CsRb$_{3}$Ba$_{4}$As$_{2}$Sb$_{2}$ [I4mm] | HSE06 | V/N: 48.3 A^3/atom
Ti$_{2}$WCo$_{3}$Ge$_{3}$ [Amm2] | PBEsol | V/N: 13.2 A^3/atom
BaMgPtGe$_{2}$ [I-4m2] | r2SCAN | V/N: 22.2 A^3/atom
LiO [P4$_{2}$/mnm] | HSE06 | V/N: 9.7 A^3/atom [experiment: LiO (P63/mmc): volume = 8.47 Å³/atom (diffraction)]
YbPb [P4/mmm] | r2SCAN (remark: doubtful) | V/N: 28.3 A^3/atom [experiment: volume = 28.72 Å³/atom (diffraction)]
Cu$_{2}$ZnSnS$_{4}$ [Pmc2$_{1}$] | r2SCAN | V/N: 19.9 A^3/atom [experiment: Cu2ZnSnS4 (I-4): volume = 20.02 Å³/atom (293 K, diffraction)]
La$_{2}$Au$_{2}$Cu$_{3}$Pt [Cm] | r2SCAN | V/N: 19.7 A^3/atom
Mn$_{3}$Al$_{3}$Si$_{2}$Ge [Fmm2] | SevenNet-0 (machine-learned potential) | V/N: 12.7 A^3/atom
NbZnGa [P4/nmm] | PBEsol | V/N: 15.3 A^3/atom
Ag$_{5}$Cu$_{3}$ [R3m] | EAM (force field) | V/N: 15.2 A^3/atom
ullmannite-type IrSbSe [P2$_{1}$3] | HSE06 | V/N: 19.8 A^3/atom
Co$_{5}$Pt$_{6}$Cu [Cmmm] | r2SCAN | V/N: 13.4 A^3/atom